Computed values

KPbCO3F in P-6m2 was studied in GW (G₀W₀@PBE), where its theoretical direct band gap equals 5.516 eV.
RbCdBr3 (rubidium cadmium bromide) in Pm-3m, cubic was studied in GW (G₀W₀@PBE), where its theoretical direct band gap equals 2.769 eV.
Measurements on unstrained SbO2 (Pna21) find a band gap of 3.26 eV (powder, UV-vis absorption at room temperature). Within HSE06@PBE, β-antimony tetroxide (under uniaxial strain of +3% in the [100] direction, other dimensions fixed) is found to have a theoretical direct band gap of 3.214 eV.
BC2N in P2221, orthorhombic (+1% uniaxial deformation along [001]) was studied in HSE06@PBE, where its theoretical direct band gap equals 3.494 eV.
Experiment gives BaSrTi2O6 (alloy, Pm-3m) a smallest direct gap of 3.96 eV (film, optical transmittance). Within BLYP, BaSrTi2O6 (BST50) in Fm-3m, cubic (biaxial ε_∥ = +1.2%, (110) plane) is found to have a theoretical direct band gap of 1.807 eV.
SnPbLa2O6 in R-3, rhombohedral (biaxial ε_∥ = +1%, (0001) plane) was studied in HSE, where its theoretical direct band gap equals 3.927 eV.
Within rSCAN, TiZrCaBaO6 in F-43m, cubic (at the lattice parameters of BaPbZrTiO6) is found to have a theoretical direct band gap of 2.818 eV.
In the lab, GaP0.5As0.5 (alloy, F-43m) shows a smallest direct gap of 2.04 eV (polycrystal, 1e+17 carriers per cm³, 300 K, electroreflectance). Within HSE, Ga2PAs in P3m1, trigonal (at the lattice parameters of Al2PAs) is found to have a theoretical direct band gap of 1.475 eV.
cubic CsPbBr3 in Pm-3m (at 2 GPa) was studied in GW (G₀W₀@PBE), where its theoretical direct band gap equals 2.251 eV.
When unstrained MoSe2 (P63/mmc) is measured, the smallest direct gap is 1.54 eV (spectroscopic ellipsometry). 3R-molybdenum diselenide (under biaxial strain of -3% in the (0001) plane, other dimensions fixed) was studied in HSE06@PBE, where its theoretical direct band gap equals 2.087 eV.
Within HSEsol, MgPb3O4 in I4mm is found to have a theoretical direct band gap of 3.150 eV.
AlB3N4 in Imm2, orthorhombic was studied in WC, where its theoretical direct band gap equals 2.719 eV.
Within AM05, La2YAlO6 in P4/mmm is found to have a theoretical direct band gap of 1.784 eV.
InAlSc6N8 in P2/m, monoclinic (+0.5% uniaxial deformation along [010]) was studied in GGA-PBE, where its theoretical direct band gap equals 0.594 eV.
When AlN (F-43m) is measured, the smallest direct gap is 5.93 eV (film, spectroscopic ellipsometry). Within HSE, B1 aluminum nitride (under biaxial strain of -4.5% in the (110) plane, other dimensions fixed) is found to have a theoretical direct band gap of 8.187 eV.
ZrHf2S6 in R-3, rhombohedral (biaxial ε_∥ = -1%, (0001) plane) was studied in PBE+D3(BJ), where its theoretical direct band gap equals 1.427 eV.